zinc-blende AlAs (F-43m), (110) surface, 6.1 Å film; HSEsol; theoretical band gap 0.9 eV [measured: bulk AlAs (F-43m): band gap 2.16 eV (298 K)]
B1 ZnO; vdW-DF-cx; volume 10 Å³/atom [measured: ZnO (P63mc): volume 11.90 Å³/atom (293 K, diffraction)]
SrCaO$_2$ (R$\bar{3}$m), nitrogen substitutional on oxygen (NO), 1 in 14; r2SCAN; lattice constant a 3.544 Å; lattice constant c 17.30 Å; mean distance from the doped site to its 6 nearest neighbours 2.546 Å; change in volume per atom 0.898 %
Cd₁₀Hg₂SeSTe₁₀ (P1); optB88-vdW (remark: doubtful: it includes the strain energy of another functional's geometry); energy of mixing from Cd5HgSeTe5 and Cd5HgSTe5 in the Cm structure -0.278 meV/atom
MoFe$_2$B$_4$ (Immm), (001)-oriented surface, 12.5 Å film; optB86b-vdW; work function 4.8 eV
Ru2Si (Pnma), (100) surface, 7.9 Å film; MACE-MPA-0 (machine-learned potential); surface energy 2.4 J/m2
TiTa$_2$Si$_6$ (C222), (001)-oriented surface, 19.8 Å film; WC; work function 4.0 eV
TiMo$_2$ (Fmmm), (010)-oriented surface, 4.6 Å film; PBE; surface energy 2.4 J/m2
α-Ga$_4$GeO$_8$, neutral gallium vacancy (VGa) (6-fold site), 26-atom cell, from the pure elements; SevenNet-l3i5 (machine-learned potential); formation energy 9.5 eV
CoRu$_3$ (Pm$\bar{3}$m); PBE; volume 13 Å³/atom
FeCo$_2$ (P$\bar{3}$m1), (11$\bar{2}$0)-oriented surface, 4.9 Å film; PBEsol; mean distance to the nearest neighbour 2.376 Å; distance between the film's outermost nuclei 3.726 Å; shortest distance between two atoms 2.357 Å
Zr$_3$VC$_4$ (Pm$\bar{3}$m), tantalum substitutional on vanadium (Ta$_{V}$), 1 in 4; rev-vdW-DF2 (remark: doubtful: it includes the strain energy of another functional's geometry); substitution energy -1.7 eV
Cu$_2$CdSnO$_4$ (P312), neutral copper vacancy (VCu), 24-atom cell; PBEsol (remark: doubtful); density of states within about 0.4 eV of the Fermi level 0.305 states/eV per atom
ZrSiC2 (P63mc), (11-20) surface, 4.9 Å film; PET-OMat-S (machine-learned potential) (remark: doubtful: the cells may differ in a second way, such as a distortion that only some of them made, so their differences needn't come from the stated change); surface energy 1.3 J/m2
ZnCdCu$_2$F$_8$ (I422); r2SCAN; magnetic moment 0.2 μB/atom
gray selenium (Se), tellurium at a substitutional site (TeSe), 1 in 27; PBE+D3(BJ); lattice constant a 4.075 Å; lattice constant c 5.168 Å; mean distance from the doped site to its 2 nearest neighbours 2.632 Å; change in volume per atom 1.339 %
kyanite (Al$_2$SiO$_5$) (P$\bar{1}$), neutral aluminum vacancy (VAl) (site 4 of 4), 32-atom cell; vdW-DF-cx; theoretical widest gap near the Fermi level 5.221 eV; theoretical gap between filled and empty levels 0.037 eV [measured: undoped Al2SiO5 (kyanite, P-1): band gap 9.4 eV (300 K, normal-incidence specular reflectance)]
CsRbH$_4$P$_2$O$_8$ (Pm); PBE (remark: doubtful); hole mass (harmonic mean over directions) 5.177 m_e
Al, (111) slab, about 9 Å thick; r2SCAN; lattice constant a 2.825 Å; mean distance to the nearest neighbour 2.825 Å; height between the outermost atoms 6.979 Å
WMoGeSi$_3$ (Amm2), (010)-oriented surface, 6.8 Å film; r2SCAN; density of states within about 0.2 eV of the Fermi level 0.608 states/eV per atom
Si$_3$Ge$_2$Sn (P3m1), (11$\bar{2}$0)-oriented surface, 6.0 Å film, hydrogen-capped; PBE (remark: doubtful: it includes the strain energy of another functional's geometry); surface energy relative to the bulk and H2 molecules 0.176 J/m²
BaCu2As2 (I4/mmm), Sb substituting for As, 1 in 10; r2SCAN; lattice constant a 4.247 Å; lattice constant c 11.72 Å; mean distance from the doped site to its 4 nearest neighbours 2.649 Å; change in volume per atom 1.717 %
Tl$_2$Te$_5$ (I4/m); PBEsol; bulk modulus 19 GPa
IrCu$_5$Al$_6$ (Pmmm); r2SCAN; lattice constant a 2.962 Å; lattice constant b 6.031 Å; lattice constant c 8.731 Å
2H-WTe$_2$, 2D sheet, 2 layers; HSE06; ionization potential 5.0 eV
ZnGeAsP (I2$_1$2$_1$2$_1$); PET-OMat-S (machine-learned potential); energy of mixing from ZnGeAs2 and ZnGeP2 in the I-42d structure 8.521 meV/atom
KLaTi$_2$O$_6$ (P4/mmm), sodium substitutional on potassium (NaK), 1 in 4; r2SCAN; lattice constant a 3.895 Å; lattice constant c 7.839 Å; mean distance from the doped site to its 12 nearest neighbours 2.812 Å; change in volume per atom -0.561 %
RbBr (Immm), under +3% of biaxial strain in the (110) plane; PBE; lattice constant a 4.847 Å; lattice constant b 5.112 Å; lattice constant c 7.229 Å
Ta$_2$NbN$_3$ (P$\bar{6}$2c), (10$\bar{1}$0)-oriented surface, 13.6 Å film; LDA; work function 4.5 eV
Hf$_3$N$_4$ (I$\bar{4}$3d); PET-OMat-S (machine-learned potential); bulk modulus 145 GPa [measured: Hf3N4 (phase not stated): bulk modulus 227 GPa]
MoSSe (Pnma), 2D sheet, 2 layers; CHGNet 0.3.0+D3(BJ) (machine-learned potential); cleavage energy 0.5 J/m2
ScIn$_3$N$_4$ (P4/mmm), neutral antisite indium on the scandium sublattice (InSc), under -3% of biaxial strain in the (001) plane, 32-atom cell, from the pure elements; revPBE (remark: doubtful: it includes the strain energy of another functional's geometry); formation energy 4.2 eV